Calculated properties

| compound | space group | system | theory | remark | result | lab value |
|---|---|---|---|---|---|---|
| Ca₃Sr₃SiS₈ | R-3m | - | DFT (LDA) | doubtful: it includes the strain energy of another functional's geometry | ΔH_f -1.91 eV atom⁻¹ | - |
| manganese mononitride (MnN) | I4/mmm | - | DFT-r2SCAN | - | magnetic moment 0.00 μ_B/atom | - |
| Ni₂Ta₃ | I4/mmm | - | PET-OMat-S (machine-learned potential) | - | bulk modulus 194 GPa | - |
| Sr₂SeH₂ | I4/mmm | - | DFT-PBEsol | without LO-TO splitting | maximum zone-center phonon frequency (no LO-TO splitting) 929 cm-1 | - |
| CdI2-type stannic selenide | - | - | r2SCAN+D3(BJ) | - | cell volume per atom 26.3 Å^3/atom | volume = 25.64 Å³/atom (diffraction) |
| InAg₃Cu | Cm | - | DFT-r2SCAN | - | crystal density 9.811 g/cm³; avg. NN distance r_NN 2.804 Å; lattice parameter a 9.361 Å; cell length b 3.872 Å; length of lattice vector c 6.614 Å; β (conventional cell) 134.9 deg | - |
| B₂PSb | R3m | +3% equibiaxial strain in (0001) | PET-OMat-S (machine-learned potential) | - | E(ε) − E(0) 23.14 meV atom⁻¹; average in-plane stress (σ_xx + σ_yy)/2 (tensile > 0) 7.956 GPa | - |
| Ge₂BiSbSe₅ | R3m | - | r2SCAN+rVV10 | - | ΔH_f -0.25 eV atom⁻¹ | - |
| Al₃InAsSb₃ | Cm | +1% equibiaxial strain in (001) | DFT-HSE06 | - | longest In–neighbour distance in the first coordination sphere 2.821 Å; lattice strain Δd/d_0 of the (001) planes -0.785 % | - |
| Ti3AlC | Pm-3m | - | DFT (LDA) | - | cell volume per atom 13.9 Å^3/atom | - |
| Pd₅MnP | P4/mmm | lattice fixed to that of MnNi₅P | DFT-r2SCAN | without LO-TO splitting | maximum zone-center phonon frequency (no LO-TO splitting) 544 cm-1 | - |
| Pt₂Ge | I4/mmm | - | DFT-r2SCAN | - | cell volume per atom 16.6 Å^3/atom | - |
| AlY₃O | Pm-3m | - | DFT-r2SCAN | - | ρ(300 K) 31.1 μΩ cm | - |
| SnCa₂Te₃ | P-3m1 | - | rev-vdW-DF2 | - | cell volume per atom 32.8 Å^3/atom | - |
| NiPtIr₂ | I-4m2 | - | DFT-PBEsol | without LO-TO splitting | maximum zone-center phonon frequency (no LO-TO splitting) 226 cm-1 | - |
| Ti3FeRh2 | P4/mmm | - | DFT-r2SCAN | - | ΔH_f -0.61 eV atom⁻¹ | - |
| Ga₄P₂AsSb | P-42m | - | DFT-PBEsol | - | θ_D from elastic constants 345.3 K | - |
| PbInScI₆ | P312 | - | DFT-PBEsol | without LO-TO splitting | maximum zone-center phonon frequency (no LO-TO splitting) 194 cm-1 | - |
| Hg₂Cd₂MgSe₅ | R3m | - | BEEF-vdW | - | cell volume per atom 30.4 Å^3/atom | - |
| CTe | P213 | - | DFT-HSE06 | - | calculated E_g 0.00 eV | - |
| CuMgTlS₂ | P2/c | at p = 1.5 GPa | DFT-PBEsol | - | cell volume per atom 21.1 Å^3/atom | - |
| Zn₂MgSSe₂ | I-4m2 | +2% equibiaxial strain in (100) | DFT-r2SCAN | - | cell volume per atom 23.3 Å^3/atom | - |
| SnZnAg₂ | Cmmm | - | BEEF-vdW | - | bulk modulus 56 GPa | - |
| Cu2HgSnS2Te2 | C2 | - | DFT-PBEsol | - | transverse elastic wave velocity in the polycrystal 1.836 km/s; θ_D from elastic constants 210.4 K | - |
| Ru₆ZrP₄ | P-6m2 | - | DFT-PBEsol | - | C33 407.7 GPa; C44 91.95 GPa; Poisson's ratio (Voigt–Reuss–Hill average) 0.321; longitudinal sound velocity v_l (polycrystalline) 6.766 km/s; transverse elastic wave velocity in the polycrystal 3.476 km/s; θ_D from elastic constants 487.3 K | - |
| CoFeEuP₂ | I-4m2 | - | optB88-vdW+U | - | magnetic moment 1.43 μ_B/atom | - |
| InLu₂Se | R-3m | - | DFT-r2SCAN | - | cell volume per atom 24.6 Å^3/atom | - |
| LiLuPdSn | F-43m | - | r2SCAN+rVV10 | - | calculated minimum direct band gap 0.999 eV | - |
| InCdYO₄ | R3m | - | DFT-PBEsol | - | calculated E_g 1.02 eV | - |
| Cd₃MgS₂Se₂ | R3m | at p = 4.5 GPa | PET-OMat-S (machine-learned potential) | - | cell volume per atom 25.2 Å^3/atom | - |
| BiCa₂K₂As | P4mm | - | DFT-r2SCAN | - | conduction-band effective mass 0.23 mₑ | - |
| BeMg₃O₄ | P6₃mc | - | PET-OMAD-S (machine-learned potential) | - | θ_D from elastic constants 672.9 K | - |